First-principles data

Cs₃SnTe [#194] | PBE | formation energy: -0.3 eV per atom
CoFeBO₄ [#62] | r2SCAN | net magnetic moment: 0.0 μB per atom
Na₂Cr₂TiO₆ [#8] | r2SCAN+U | volume: 11 Å³ per atom
Tl₄HgTe₃ [#23] | r2SCAN+rVV10 | density: 8.94 g/cm³ | energy above competing phases: 7 meV/atom | cohesive energy: 2.50 eV/atom
MoTcF₆ [#123] | r2SCAN+U | net magnetic moment: 0.0 μB per atom
TaIrSi [#62], spin-paired calculation | PBE | volume: 15 Å³ per atom [lab value: TaIrSi (Pnma): volume 14.64 Å³/atom (diffraction)]
Na5IO6 [C2/m] | r2SCAN | energy to give off O2: 3.17 eV per molecule | mass that the first step gives off as O2: 18.9 %
Rb₂KAu₇ [#164] | r2SCAN | formation energy: -0.3 eV per atom